Calculated properties

## SiGe (space group Pmma, no. 51), biaxially strained by -1.5% in the (001) plane, cell otherwise fixed
HSE06 results
calculated band gap: 0.82 eV
lab value: Si0.5Ge0.5 (alloy, amorphous): optical gap 1.45 eV (film, hydrogenated a-Si,Ge:H, about 50 at.% Ge, glow discharge, Tauc plot)

## delafossite CuYO2 (space group R-3m, no. 166)
PBEsol results
calculated band gap: 2.62 eV
lab value: CuYO2 (phase not stated): optical gap 3.5 eV

## zinc germanium dinitride (space group R-3m, no. 166), -1% (0001) biaxial strain
LDA results
calculated band gap: 0.78 eV
lab value: unstrained ZnGeN2 (Pna21): band gap 3.2 eV (powder, diffuse reflectance at room temperature)

## NiHfGe (space group F-43m, no. 216)
GW (G0W0@PBE) results
calculated band gap: 1.18 eV

## cubic BAs (space group F-43m), +3% uniaxial strain along [111]
HSE06@PBE results
calculated band gap: 1.74 eV
lab value: unstrained BAs (cubic, F-43m): band gap 1.81 eV

## TiAl (space group P-3m1)
SCAN results
calculated band gap: 0.00 eV
lab value: TiAl (P4/mmm): band gap 0 eV (metallic, no gap)

## delta-titanium dihydride, -1% (001) biaxial strain
PBEsol results
calculated band gap: 0.00 eV
lab value: unstrained TiH2 (Fm-3m): band gap 0 eV (metallic, no gap)

## aluminium nitride, -1% (0001) biaxial strain
HSE06 results
calculated band gap: 5.70 eV
lab value: unstrained AlN (P63mc): band gap 6.1 eV (direct)